Computed values

Within DFT-r2SCAN, SnO2 in Fddd is found to have a formation enthalpy of -1.4 eV per atom. Measurements on SnO2 (P42/mnm) find a formation enthalpy of -582.96 kJ/mol.
Within DFT (LDA), AuI in P42/ncm is found to have a directionally averaged hole effective mass (harmonic mean) of 0.467 m0.
Within SevenNet-l3i5 (machine-learned potential), Li2NbO6Ta in #148 is found to have a shear modulus (VRH average) of 85.05 GPa, an isotropic Young's modulus in the Voigt–Reuss–Hill (VRH) scheme of 211.6 GPa, an elastic stiffness c11 of 244.7 GPa, an elastic stiffness c12 of 58.94 GPa, an elastic stiffness c13 of 97.71 GPa and an elastic stiffness c33 of 244.4 GPa.
CNNbTa in #123 (+1.2% biaxial strain in the (100) plane) was studied in DFT-r2SCAN, where its c equals 4.511 Å, its D_calc equals 11.21 g/cm^3, its mean nearest-neighbor separation equals 2.219 Å, its smallest first-neighbour distance of nitrogen equals 2.219 Å, its d_max from N to its first coordination shell equals 2.256 Å and its lattice strain Δd/d_0 of the (100) planes equals -0.850 %.
Within DFT-PBE, NbNi6Ta in #25 (-1.5% biaxial strain in the (100) plane) is found to have a d_max from Ta to its first coordination shell of 2.630 Å and a lattice strain Δd/d_0 of the (100) planes of 1.175 %.
Within DFT-PBE, YGaAlN3 in P3m1 is found to have a directionally averaged hole effective mass (harmonic mean) of 0.557 m0.
Within DFT-PBEsol, Ge2SiSn3 in #8 (-2.4% uniaxial strain along [100]) is found to have a density of states within about 0.2 eV of the Fermi energy of 0.075 states/eV per atom, a strain-induced change in total energy of 5.080 meV atom⁻¹ and an applied uniaxial stress (σ > 0 for tension) of -2.353 GPa.
GeSi11 in #115 (+1.2% biaxial strain in the (001) plane) was studied in DFT-PBE, where its calculated energy band gap equals 0.4 eV.
Within DFT-PBE, face-centered cubic Au is found to have a density of states within about 0.2 eV of the Fermi energy of 0.292 states/eV per atom, a mean carrier speed at the Fermi energy of 13.30 10⁵ m/s, a shear modulus (VRH average) of 19.89 GPa, an isotropic Young's modulus in the Voigt–Reuss–Hill (VRH) scheme of 56.97 GPa, an elastic stiffness c11 of 155.4 GPa and an elastic stiffness c12 of 132.4 GPa. Measurements on it find a shear modulus of 28 GPa (hard), a Young's modulus of 78 GPa (293 K), a C11 of 186 GPa (fcc, single crystal, 298 K) and a C12 of 162.98 GPa (single crystal, 296.5 K).
Sm3FeAlS7 in P63 was studied in DFT-PBE, where its lattice parameter a equals 9.791 Å and its c equals 6.165 Å.
Within DFT-PBEsol, Co2Fe3Ni in #65 (+3% uniaxial strain along [100]) is found to have a magnetic moment per atom of 2.0 μB per atom.
Within DFT-PBEsol, LaO6Sc2Ti in #155 is found to have a formation enthalpy of -3.3 eV per atom.
Within PET-MAD-S 1.6 (machine-learned potential), Hf7Nb2 in #187 is found to have a lowest ω_opt(Γ) (< 0 if imaginary) of 54.00 cm⁻¹.
SnGeSe4 in I-4 (+1.5% biaxial strain in the (001) plane) was studied in DFT-PBE, where its atomic volume equals 32 Å3/atom.
YSc4N5 in Immm was studied in PET-MAD-S 1.6 (machine-learned potential), where its atomic volume equals 12 Å3/atom.
Within DFT-PBEsol, a 2D sheet of HfS2TaTe2 (+0.5% biaxial strain in its plane) is found to have a density of states within about 0.2 eV of the Fermi energy of 0.516 states/eV per atom, a strain-induced change in total energy of 0.210 meV atom⁻¹ and a mean in-plane 2D stress (positive = tensile) of 0.391 N/m.
Within DFT-PBE, IK2MnP in #46 (+2% biaxial strain in the (100) plane) (remark: not the ground state) is found to have an atomic volume of 35 Å3/atom.
AlTi in #129 (-1.5% uniaxial strain along [100], other dimensions held) was studied in DFT-PBEsol, where its density of states within about 0.2 eV of the Fermi energy equals 0.904 states/eV per atom, its strain-induced change in total energy equals 2.893 meV atom⁻¹ and its applied uniaxial stress (σ > 0 for tension) equals -3.302 GPa.
thortveitite-type As2Cd2O7 in #12 was studied in DFT-PBE, where its smallest first-neighbour distance of oxygen equals 1.705 Å and its d_max from O to its first coordination shell equals 1.764 Å.
Within GW (G0W0@PBE), AlGaSb2 in #160 is found to have a calculated direct band gap of 0.628 eV.
Within DFT-PBEsol, NbP in #109 (-0.75% biaxial strain in the (100) plane) is found to have an atomic volume of 15 Å3/atom.
HfO6SnSr2 in #12 (at 1.5 GPa) was studied in DFT-PBEsol, where its atomic volume equals 13 Å3/atom.
dolomite C2CaMgO6 in #148 (-3.6% biaxial strain in the (0001) plane) was studied in r2SCAN+rVV10, where its strain-induced change in total energy equals 20.37 meV atom⁻¹ and its ⟨σ_∥⟩ (tension positive) equals -8.595 GPa.
LuTaVZr in #25 was studied in RPBE (remark: doubtful: it includes the strain energy of another functional's geometry), where its formation enthalpy equals 0.4 eV per atom.
Within rigid-ion Morse (force field), rutile-type O2Zr (-0.5% biaxial strain in the (001) plane) is found to have an atomic volume of 13 Å3/atom. As measured, unstrained O2Zr (P21/c) has a volume of 11.72 Å³/atom (diffraction).
Within DFT (LDA), C7GeSi8 in #156 (at 1 GPa) is found to have a density of states within about 0.4 eV of the Fermi energy of 0.109 states/eV per atom.
GaInN2 in #156 was studied in GFN1-xTB (tight binding), where its shear modulus (VRH average) equals 37.66 GPa, its isotropic Young's modulus in the Voigt–Reuss–Hill (VRH) scheme equals 98.62 GPa, its elastic stiffness c11 equals 137.1 GPa, its elastic stiffness c12 equals 59.69 GPa, its elastic stiffness c13 equals 54.66 GPa and its elastic stiffness c33 equals 165.6 GPa.
Zr4S2Se3Te3 in P3m1 was studied in DFT (LDA), where its formation enthalpy equals -1.2 eV per atom.
Within PBE+D3(BJ), ScVO2Se2 in P-6m2 is found to have an atomic volume of 15 Å3/atom.
Within PBE+U, MnO6V2 in #15 is found to have a largest single-site spin moment (m_max) of 4.570 Bohr magnetons.
Within PW91, a sheet of CaMg2I6 is found to have a calculated direct band gap of 3.717 eV.
Within DFT-r2SCAN, Hf2N4RuZr in #47 (+0.8% biaxial strain in the (001) plane) is found to have an atomic volume of 11 Å3/atom.